Task: estimate the PET-OMAD-S (machine-learned potential) result for Lu5ScAl2N in I4mm.
Answer: volume 21.2 Å³ per atom

Task: estimate the MACE-MPA-0 (machine-learned potential) result for C1 O5 Sc5 in C2/m.
Answer: volume 12.3 Å³ per atom

Q: What does EAM (force field) give for Co6 W7 in R-3m?
A: The volume is 14.2 Å³ per atom.

Task: estimate the r2SCAN result for Mo2 Pt12 W1 in I4/m.
Answer: volume 15.2 Å³ per atom

Task: estimate the r²SCAN+D3(BJ) result for InS2 in C2/m.
Answer: volume 22.7 Å³ per atom

Q: What does PBEsol give for Sr4 Te3 in C2/m?
A: The volume is 39.5 Å³ per atom.

Q: What does MS-B86bl give for Mg1 Zr3 in Pmmn?
A: The volume is 22.8 Å³ per atom.

Task: estimate the PET-OMat-S (machine-learned potential) result for As1 C2 Cr4 Ge1 in P-6m2.
Answer: volume 11.3 Å³ per atom

As measured, Bi (R-3m) has a volume of 34.99 Å³/atom (4 K, diffraction).
Task: estimate the PET-OMAD-S (machine-learned potential) result for rhombohedral Bi.
Answer: volume 34.4 Å³ per atom

Task: estimate the PBEsol result for As3 Hg2 Mg2 Rb1 in Pmmm.
Answer: volume 25.7 Å³ per atom

Task: estimate the rev-vdW-DF2 result for VMoS2Se2 in Cm.
Answer: volume 18.8 Å³ per atom

Q: What does r2SCAN give for ordered Zn0.75Hg0.25S0.75Se0.25 in Amm2?
A: The volume is 21.8 Å³ per atom.

Task: estimate the LDA result for Ag2 Au1 Cu3 In4 Sn2 in Fmm2.
Answer: volume 19.6 Å³ per atom

Task: estimate the r2SCAN result for Al2 In1 Pt1 Sn2 Sr3 in Amm2.
Answer: volume 26.1 Å³ per atom

Task: estimate the PET-OMat-S (machine-learned potential) result for Al1 C2 Hf1 in P4/mmm.
Answer: volume 11.5 Å³ per atom

Q: What does PBEsol give for ScIn3S6 in P21/m?
A: The volume is 20.4 Å³ per atom.

Q: What does HSE06 give for ordered AgInS0.5Te0.5Se in C2?
A: The volume is 28.7 Å³ per atom.

Q: What does r2SCAN give for Cs2 Pd1 Se1 Te1 in Pmc21?
A: The volume is 35.6 Å³ per atom.

Task: estimate the r2SCAN result for Ni1 Rh1 Sb2 Sr1 in P4/nmm.
Answer: volume 21.2 Å³ per atom

Q: What does MACE-MPA-0 (machine-learned potential) give for Mg1 Sn1 Zr2 in I4/mmm?
A: The volume is 21.7 Å³ per atom.

Q: What does PBEsol give for Al1 As2 Ga3 In2 P4 in C2?
A: The volume is 22.7 Å³ per atom.

Q: What does PET-OMAD-S (machine-learned potential) give for Sr2Ca2Mg in I4/mmm?
A: The volume is 40.7 Å³ per atom.

Q: What does r2SCAN give for Ge2 Mo1 Si4 W2 in I4mm?
A: The volume is 13.9 Å³ per atom.

Q: What does Stillinger-Weber (force field) give for Cd3 S1 Se1 Te1 in Imm2?
A: The volume is 28.6 Å³ per atom.

Q: What does rev-vdW-DF2 give for ordered In0.75Ga0.25Te0.25Se0.75 in Cm?
A: The volume is 30.0 Å³ per atom.

Task: estimate the EAM (force field) result for Ag4Al5 in I4/mmm.
Answer: volume 16.7 Å³ per atom

Task: estimate the LDA result for MgCu2SiSTe3 in Cm.
Answer: volume 24.1 Å³ per atom

Task: estimate the r2SCAN result for Al3 Mn2 Ni1 in P4/mmm.
Answer: volume 12.9 Å³ per atom

Task: estimate the optB88-vdW result for K1 S1 Tl1 in Pnma (remark: doubtful: it relaxed to a cell whose proportions differ from the given one's by over 8%).
Answer: volume 30.1 Å³ per atom

Experimentally, O1 Zn1 (P63mc) has a volume of 11.90 Å³/atom (298 K, diffraction).
Task: estimate the r²SCAN+D3(BJ)-ATM result for O1 Zn1 in R3m.
Answer: volume 11.7 Å³ per atom

As measured, O2 Si1 (P3221) has a volume of 12.55 Å³/atom (diffraction).
Q: What does rigid-ion Morse (force field) give for O2 Si1 in C2/m?
A: The volume is 8.8 Å³ per atom.

Task: estimate the GFN1-xTB (tight binding) result for Ga3Al2AsP3Sb in C2.
Answer: volume 23.1 Å³ per atom